DFT results

With r2SCAN+rVV10, we obtain for NaSrRu3As3 (space group P4/nmm) a bulk modulus B of 80 GPa.

Calculations on Ge6B7As6N7 (space group P-6) with r2SCAN meta-GGA yield a calculated band gap Eg of 1.34 eV.

Calculations on the Zr9Sc4S24(001) surface (space group #12) with r2SCAN+rVV10 yield a VBM depth below vacuum of 6.23 eV.

Calculations on the Ru3B2(10-10) surface (space group #194) with r2SCAN meta-GGA yield a specific surface energy of 2.84 J/m².

With r2SCAN meta-GGA, we obtain for the SnGa2Ir2(012) surface (space group #54) a specific surface energy of 1.30 J/m².

Experimentally, MnCr2O4 (Fd-3m) has a density of 4.97 g/cm³ (cubic, 293 K). Calculations on manganese(II) chromite (MnCr2O4) (space group #227) with r2SCAN+U yield a mass per unit volume of 4.91 g/cm3 and a formation energy with respect to competing phases of -46 meV atom⁻¹.

With r2SCAN meta-GGA, we obtain for In3Nb6C4 (space group #194) a net magnetic moment μ of 0.00 μB/atom.

Calculations on LaAg8Te6 (space group R-3) with r2SCAN+rVV10 yield an E_f of -0.35 eV per atom.

With the study of a defect (r2SCAN, against HSE06's band edges), we obtain for an O monovacancy in calcium scandium oxide (CaSc2O4) (space group #62) an energy to form one oxygen vacancy in the most reducing (O-poor) limit, with the Fermi level at the centre of the band gap of -1.41 eV.

With HSE06 hybrid DFT, we obtain for Sb2SiO5 (space group Cmc21) a net magnetic moment μ of 0.00 μB/atom.

With r2SCAN meta-GGA, we obtain for Zn2Pd2Ba (space group #139) a bulk modulus B of 69 GPa.

Calculations on AlRu2Pa (space group #225) with r2SCAN meta-GGA yield a mass per unit volume of 11.13 g/cm3, a cohesive energy of the solid of 6.23 eV per atom and a DOS(EF) of 0.492 per eV per atom.

Measurements on HgTe (F-43m) find a band gap of 0.0 eV (300 K). Calculations on mercuric telluride (HgTe) (space group #180) with HSE06 hybrid DFT yield a calculated band gap Eg of 0.00 eV.

With r2SCAN meta-GGA, we obtain for the LaGe3(0001) surface (space group #166) a specific surface energy of 0.49 J/m².

In the lab, BN (F-43m) shows a formation enthalpy of -266.9 kJ/mol, or -1.383 eV/atom (powder, 298.15 K, fluorine bomb calorimetry). With r2SCAN meta-GGA, we obtain for c-boron nitride an E_f of -1.32 eV per atom.

Calculations on BaNa2Te2 (space group #164) with r2SCAN meta-GGA yield a G of 14 GPa and a Young's modulus of 36 GPa.

With r2SCAN meta-GGA, we obtain for RuTaTe4 (space group #12) a mass per unit volume of 7.92 g/cm3, a formation energy with respect to competing phases of 19 meV atom⁻¹, a cohesive energy of the solid of 4.28 eV per atom and a DOS(EF) of 0.38 per eV per atom.

With r2SCAN meta-GGA, we obtain for MoO5S (space group #85) a V/N of 11.4 Å³/atom.

Calculations on the D022 Ga3Hf(213) surface with r2SCAN meta-GGA yield a workfunction of 4.09 eV.

With r2SCAN+rVV10, we obtain for Zn12La2Ba2Na (space group #139) an E_f of -0.28 eV per atom.

Experimentally, Cu2CdGeSe4 (I-42m) has a band gap of 1.2 eV (α, stannite type). With HSE06 hybrid DFT, we obtain for stannite copper cadmium germanium selenide a calculated minimum vertical gap between the valence and conduction bands of 0.88 eV.

Calculations on WSi2O7 (space group P4bm) with r2SCAN meta-GGA yield a G of 46 GPa and a Young's modulus of 117 GPa.

Calculations on the (111) surface of PtCu3 (space group Pm-3m) with RPBE yield an O adsorption energy (RPBE) of 1.18 eV.

Calculations on InPd8B (space group #148) with r2SCAN meta-GGA yield a G of 44 GPa and a Young's modulus of 121 GPa.

With r2SCAN+rVV10, we obtain for AlSi12C12NH (space group #164) an E_f of -0.39 eV per atom.

With HSE06 hybrid DFT, we obtain for NaO3 (space group Pcca) a calculated band gap Eg of 3.29 eV.

Calculations on ordered ZnIn0.5Ga0.5AsTe (space group #6) with r2SCAN+rVV10 yield a G of 30 GPa and a Young's modulus of 77 GPa.

Calculations on Ti2Fe4GeSi (space group P4/mmm) with r2SCAN meta-GGA yield a mass per unit volume of 7.58 g/cm3 and a cohesive energy of the solid of 4.97 eV per atom.

Calculations on Al6ZnOs4Si (space group #5) with r2SCAN meta-GGA yield a mass per unit volume of 10.32 g/cm3 and a cohesive energy of the solid of 5.54 eV per atom.

With r2SCAN meta-GGA, we obtain for the Ni6Ge2Si(10-11) surface (space group #189) (ISPIN = 1) a specific surface energy of 1.81 J/m².

In experiments on Ni4B3 (orthorhombic, Pnma), the formation enthalpy is -179.1 kJ/mol (298 K). Calculations on Ni4B3 (space group #14) with r2SCAN meta-GGA yield an E_f of -0.28 eV per atom.

Calculations on the (10-1) surface of BaPbS4 (space group C2) with r2SCAN meta-GGA yield a VBM depth below vacuum of 5.08 eV.